1. ordered Sc₀.₂₅In₀.₂₅Al₀.₅N [C2/m, no. 12], (010) facet, 4.6 Å thick film: HSE06 (remark: doubtful: it includes the strain energy of another functional's geometry) surface energy σ 2.81 J m⁻²
2. Rh₂Pd₁₃ [P-1, no. 2]: PBEsol frequency of the lowest Γ-point optical mode (negative values denote imaginary frequencies) 90.39 cm^-1
3. PtCuAl₆ [Pmmm, no. 47], neutral v(Cu), 32-atom simulation cell: PBEsol mean density of states in a window of roughly ±0.4 eV centred on EF 0.390 states/eV per atom
4. chalcopyrite CuGaS₂: DD-RSH-CAM calculated largest energy gap near the Fermi level 2.603 eV, calculated occupied-unoccupied gap 2.603 eV; vs experimental value: band gap = 2.43 eV (chalcopyrite)
5. V₅Cr [Cmmm, no. 65], neutral antisite vanadium on the Cr sublattice, 24-atom simulation cell: r2SCAN average outward movement of the atoms coordinating the defect site 0.037 Å, maximum displacement of a host atom from its unrelaxed position 0.038 Å
6. NiZr [I4/mmm, no. 139]: r2SCAN ΔEf -0.34 eV per atom; vs experimental value: NiZr (Cmcm): formation enthalpy = -97.1 kJ/mol (powder, calorimetry)
7. HfTi3Se8 [P-3m1]: N12 (remark: doubtful: it includes the strain energy of another functional's geometry) enthalpy of mixing ΔH_mix from the P-3m1 end members HfSe₂ and TiSe₂ 14.37 meV/atom
8. Mg₇AgSi₄ [Cm, no. 8], two solute atoms far from each other: r2SCAN lattice constant a 14.02 Å, b-axis length 8.207 Å, unit-cell parameter c 10.60 Å, shortest Ag···Ag pair distance d_min 4.104 Å
9. Cs₃VO₂S₂ [Imm2, no. 44], (100) facet, 6.5 Å thick film: HISS electron affinity (EA) 0.87 eV
10. SnSeTe [P2₁/m, no. 11]: LDA mean density of states in a window of roughly ±0.4 eV centred on EF 0.310 states/eV per atom
11. Ta₂WMn, (100) surface slab, approx. thickness: 9 Å, orientation: {110} (parent cubic basis), substitution: Cu for outermost Mn: HSE12s+SOC calculated E_gap 0.00 eV
12. Cd6S5Se [C222], neutral Se-on-S antisite (site 2 of 3), 24-atom cell, from the pure elements: LDA ΔEf 0.30 eV
13. Na₂MnP₂O₇ [P-1, no. 2], Mg(Na) (5-fold site), substitution level 1/8: HSE06 substitution energy E_sub 1.68 eV
14. LaCrAs₂ [R-3m, no. 166], (11-20) facet, 8.0 Å thick film: r2SCAN calculated E_gap 0.00 eV
15. Co₂Ge₃O₈ [C2/m, no. 12]: HSE06 separation of the closest pair of atoms 1.851 Å
16. ordered Sn₃.₅Ge₀.₅Si₃C [Pm, no. 6]: r2SCAN ΔEf 0.38 eV per atom
17. CuAsSe [Pnma, no. 62]: HSE06 mean density of states in a window of roughly ±0.4 eV centred on EF 0.050 states/eV per atom
18. elpasolite Rb₂NaCrF₆, Cs(Rb), substitution level 1/6: r2SCAN+rVV10 M_tot per cell 9 Bohr magnetons, largest on-site spin moment 2.549 Bohr magnetons
19. Co₃Ni₂Si₁₀ [I4/mmm, no. 139]: SOGGA mean density of states in a window of roughly ±0.4 eV centred on EF 0.209 states/eV per atom
20. NiAu₇ [Fm-3m, no. 225], neutral v(Au) (next to 12 Au), 32-atom simulation cell: r2SCAN average outward movement of the atoms coordinating the defect site -0.061 Å, maximum displacement of a host atom from its unrelaxed position 0.061 Å
21. BiIn₃Se₆ [P2₁/m, no. 11], (010) facet, 8.3 Å thick film: r2SCAN+rVV10 calculated lowest direct band-gap energy E_dir 1.873 eV
22. Al₃As₂Sb [Pmn2₁, no. 31]: HSE06 calculated largest energy gap near the Fermi level 1.351 eV, calculated occupied-unoccupied gap 1.351 eV
23. Ni₃Si [I4/mmm, no. 139], neutral v(Si), 32-atom supercell, Ni-rich conditions: MACE-MPA-0 (machine-learned potential) ΔEf 1.61 eV
24. InGaB2As2P2 [P1]: vdW-DF-C09 (remark: doubtful: it includes the strain energy of another functional's geometry) enthalpy of mixing ΔH_mix from the Cm end members InGaB₂As₄ and InGaB₂P₄ 14.51 meV/atom